When Al3Ga2InN6 in P31m, No. 157 is calculated with MACE-MPA-0 (machine-learned potential), the atomic volume is 11.8 Å^3/atom.

When eulytine (bismuth orthosilicate) (+1.6% strain applied along the [001] axis) is calculated with PBEsol, the calculated energy gap is 3.94 eV. In the lab, unstrained Bi4Si3O12 (I-43d) shows an optical gap of 4.35 eV (single crystal, transmission cut-off wavelength).

When ordered CuIn0.5Al0.5O2 in P-3m1, No. 164 ((10-10) biaxial strain, ε = -1%) is calculated with PET-OMAD-S+D3(BJ) (machine-learned potential) (remark: without LO-TO splitting), the highest optical phonon frequency at Γ is 783 cm-1.

When MnP-type nickel monosilicide in Pnma, No. 62 is calculated with PBE, the electronic DOS in a window of about ±0.4 eV centered on the Fermi energy is 0.267 states/eV per atom.

When ordered CuGa0.5Al0.5O2 in P-3m1, No. 164 is calculated with PBEsol, the heat of formation is -1.72 eV per atom.

We ran MACE-MPA-0 (machine-learned potential) on MgB2HfO6 in R-3, No. 148 and found that its lowest zone-center optical phonon frequency (negative if imaginary) is 151.2 cm-1.

When a free-standing 2D crystal of ordered Bi2S1.5Te1.5 is calculated with HSE06, the calculated energy gap is 1.55 eV.

We ran r2SCAN on TaTiSi4 in P2_1/m, No. 11 and found that its atomic volume is 14.5 Å^3/atom.

We ran r2SCAN on calcium carbonate in Pnma, No. 62 ((001) biaxial strain, ε = +0.8%) and found that its effective mass of electrons is 1.34 m₀.

We ran PBEsol on MnCoFe2 in P4/mmm, No. 123 (remark: without LO-TO splitting) and found that its highest optical phonon frequency at Γ is 231 cm-1.

We ran r2SCAN on SnSiGe2 in P3m1 (P3m1 order with 25% unlike pairs) and found that its electronic DOS in a window of about ±0.4 eV centered on the Fermi energy is 0.052 states/eV per atom.

When InAgSTe in P1, No. 1 is calculated with PBE, the heat of formation is -0.33 eV per atom.